Simulation summary

When Mn2 Si2 Th1 in I4/mmm is calculated with r2SCAN, the volume is 17.6 Å³ per atom. Measurements on it find a volume of 16.97 Å³/atom (diffraction).

We ran r2SCAN+rVV10 on HgZn3Se4 in I-42m and found that its volume is 23.9 Å³ per atom.

We ran r2SCAN on Al1 N3 Sc2 in Pmn2_1 and found that its volume is 11.2 Å³ per atom.

We ran r2SCAN+rVV10 on B1 H3 Hg1 Te1 in P3_1 and found that its volume is 17.3 Å³ per atom.

When Fe1 Hf1 S5 Zr1 in Pc is calculated with r2SCAN+rVV10, the volume is 21.6 Å³ per atom.

When O7 Ru1 Ta2 in Cm is calculated with r2SCAN+rVV10, the volume is 13.4 Å³ per atom.

When Pb3SnTe4 in P4/mmm is calculated with r2SCAN+rVV10, the volume is 33.6 Å³ per atom.

When Gd1 O4 Zr1 in Pbam is calculated with r2SCAN+rVV10, the volume is 11.7 Å³ per atom.

We ran r2SCAN on Mo1 O7 Si2 in C2 and found that its volume is 15.7 Å³ per atom.

When perovskite MnVO3 in Pnma is calculated with r2SCAN+U, the volume is 10.0 Å³ per atom.

When Au1 Cr1 Sn1 Te5 in Pm is calculated with r2SCAN+rVV10, the volume is 28.7 Å³ per atom.

We ran HSE06 on AlCrO2 in R-3m and found that its volume is 10.5 Å³ per atom.

We ran SCAN on Be4 P4 Si1 in P-42m and found that its volume is 14.6 Å³ per atom.

When Na3AgSn2(OH)2F10 in P1 is calculated with r2SCAN, the volume is 13.2 Å³ per atom.

We ran r2SCAN on In5Ge3 in P21/m and found that its volume is 26.0 Å³ per atom.

When SnSi in F-43m (no spin) is calculated with r2SCAN+rVV10, the volume is 27.0 Å³ per atom.

When LiAlGeSe4 in I-4 is calculated with HSEsol, the volume is 24.7 Å³ per atom.

When MnP-type FeS in Pnma is calculated with r2SCAN+rVV10, the volume is 14.5 Å³ per atom. In the lab, FeS (P-62c) shows a volume of 15.09 Å³/atom (diffraction).

When GeS3 in C2221 is calculated with r2SCAN+rVV10, the volume is 24.1 Å³ per atom.

We ran r2SCAN+rVV10 on ErH2(BH4) in P-1 and found that its volume is 8.1 Å³ per atom.

We ran r2SCAN on Co2 Mn5 S8 in Cm and found that its volume is 20.7 Å³ per atom.

We ran r2SCAN on Ca3 O5 Ru1 in P4/mbm and found that its volume is 12.9 Å³ per atom.

When Ti4CO2 in Pnma is calculated with r2SCAN+rVV10, the volume is 10.8 Å³ per atom.

We ran r2SCAN on Al6 Be2 O11 in P2_1 and found that its volume is 8.5 Å³ per atom.